Computed values

| crystal | symmetry | system | experiment | method | result |
|---|---|---|---|---|---|
| beta-Mn2V2O7 | - | +1.2% axial strain in the [010] direction | Mn2V2O7 (C2/m): a = 6.71, b = 8.726, c = 4.97 Å (on the paper's own axes); unstrained Mn2V2O7 (thortveitite type, C2/m): density = 3.8 g/cm³ (X-ray) | GGA-PBE | lattice constant a 6.378 Å; lattice constant b 8.884 Å; lattice constant c 5.046 Å; density 3.845 g/cm³; mean distance to the nearest neighbour 1.815 Å; shortest distance from V to its first shell of neighbours 1.744 Å |
| C49 TiSi2 | Cmcm | +1% uniaxial strain along [010] | TiSi2 (Cmcm): a = 3.55, b = 13.49, c = 3.55 Å (film, X-ray diffraction, on the paper's own axes); unstrained TiSi2 (C49, Cmcm): density = 3.85 g/cm³ (X-ray) | GGA-PBE | lattice constant a 3.540 Å; lattice constant b 13.69 Å; lattice constant c 3.574 Å; density 3.990 g/cm³; mean distance to the nearest neighbour 2.502 Å; shortest distance from Ti to its first shell of neighbours 2.590 Å |
| trigonal ordered MoS0.25Se1.75 | #156 | - | - | r2SCAN+D3(BJ) | lattice constant a 3.285 Å; lattice constant c 25.83 Å; density 6.665 g/cm³; mean distance to the nearest neighbour 2.506 Å; shortest distance from Se to its first shell of neighbours 2.522 Å; longest distance from Se to its first shell of neighbours 2.530 Å |
| trigonal ordered Sn0.25Ge0.375Si0.375 | #156 | under an applied pressure of 4 GPa | - | GGA-PBEsol | lattice constant a 4.012 Å; lattice constant c 13.26 Å; density 4.847 g/cm³; mean distance to the nearest neighbour 2.437 Å; shortest distance from Si to its first shell of neighbours 2.372 Å; longest distance from Si to its first shell of neighbours 2.561 Å |
| TiCrN2 | R-3m | at 1.5 GPa | - | GGA-PBEsol | lattice constant a 2.975 Å; lattice constant c 13.79 Å; density 6.026 g/cm³; mean distance to the nearest neighbour 2.056 Å; shortest distance from N to its first shell of neighbours 2.046 Å; longest distance from N to its first shell of neighbours 2.088 Å |
| rhombohedral ordered Na0.5Li0.5NbO3 | #146 | - | - | GGA-PBEsol | lattice constant a 5.335 Å; lattice constant c 13.80 Å; density 4.565 g/cm³; mean distance to the nearest neighbour 1.957 Å |
| pyrite-type PdSe2 | - | - | PdSe2 (distorted pyrite-type orthorhombic, Pbca): density = 6.77 g/cm³ | rVV10 | lattice constant a 6.336 Å; density 6.903 g/cm³; mean distance to the nearest neighbour 2.527 Å |
| RuNiGeSi | Pmn21 | -3% uniaxial strain along [100] | - | r2SCAN meta-GGA | lattice constant a 3.003 Å; lattice constant b 5.555 Å; lattice constant c 6.337 Å; density 8.184 g/cm³; mean distance to the nearest neighbour 2.361 Å; shortest distance from Ge to its first shell of neighbours 2.393 Å |
| orthorhombic TaTi3Si4 | #47 | - | - | GGA-PBE | lattice constant a 3.594 Å; lattice constant b 4.403 Å; lattice constant c 7.569 Å; density 6.057 g/cm³; mean distance to the nearest neighbour 2.603 Å; shortest distance from Ti to its first shell of neighbours 2.584 Å |
| monoclinic GdTaO4 | #13 | - | a = 5.17 Å (on the paper's own axes) | GGA-PBE | lattice constant a 5.198 Å; lattice constant b 5.584 Å; lattice constant c 5.386 Å; density 8.603 g/cm³; mean distance to the nearest neighbour 1.995 Å; β of the conventional cell 96.71 ° |
| orthorhombic SiS2 | - | under an applied pressure of 4 GPa | SiS2 (Ibam): a = 5.564 Å (structure determination, on the paper's own axes); SiS2 (Ibam) at ambient pressure: density = 2020 kg/m³ (298 K) | PBE+D3(BJ) | lattice constant a 5.151 Å; lattice constant b 8.620 Å; lattice constant c 5.411 Å; density 2.549 g/cm³; mean distance to the nearest neighbour 2.124 Å; shortest distance from Si to its first shell of neighbours 2.124 Å |
| Ta2NbN3 | P-6 | - | - | GGA-PBE | lattice constant a 5.235 Å; lattice constant c 2.922 Å; density 11.90 g/cm³; mean distance to the nearest neighbour 2.090 Å; shortest distance from N to its first shell of neighbours 2.046 Å; longest distance from N to its first shell of neighbours 2.187 Å |